monoclinic YSc₂InN₄ (space group #10), [100], [010] shear strain component = +4.5%; PBEsol; strain energy per atom: 10.13 meV per atom; shearing stress (τ): 5.857 GPa
rhombohedral InAlO₃ (space group #160), (112̄0) biaxial strain, ε∥ = -3%, ε⊥ = 0; r2SCAN+rVV10; strain energy per atom: 32.32 meV per atom; average in-plane stress (tensile positive): -16.36 GPa
rhombohedral Cu₃Zn₂ (space group #166), at the lattice parameters of Ag₃Zn₂; PBEsol (remark: doubtful); electronic density of states near the Fermi level (within about 0.2 eV): 0.352 states/eV per atom
trigonal ZrSiC₂ (space group #156); PBEsol (remark: doubtful: the gap is so narrow that the bands may be inverted); hole conductivity effective mass (directional harmonic mean): 0.231 m0
monoclinic W₂Mo₂Ru₃Rh (space group #6), -2.4% uniaxial strain parallel to [100]; r2SCAN; electronic density of states near the Fermi level (within about 0.2 eV): 0.758 states/eV per atom; strain energy per atom: 8.838 meV per atom; uniaxial stress (tension positive): -7.638 GPa
triclinic Li₂Ga₂SiGe₃O₁₂ (space group #1); PBE; ΔEf: -1.95 eV/atom
trigonal CaZn₂Sb₂ (space group #164); PBE; volume per atom: 26.2 Å3/atom; vs expt.: volume = 25.50 Å³/atom (diffraction)
tetragonal ordered Hf₀.₇₅Zr₀.₂₅O₂ (space group #111); PBE; volume per atom: 11.4 Å3/atom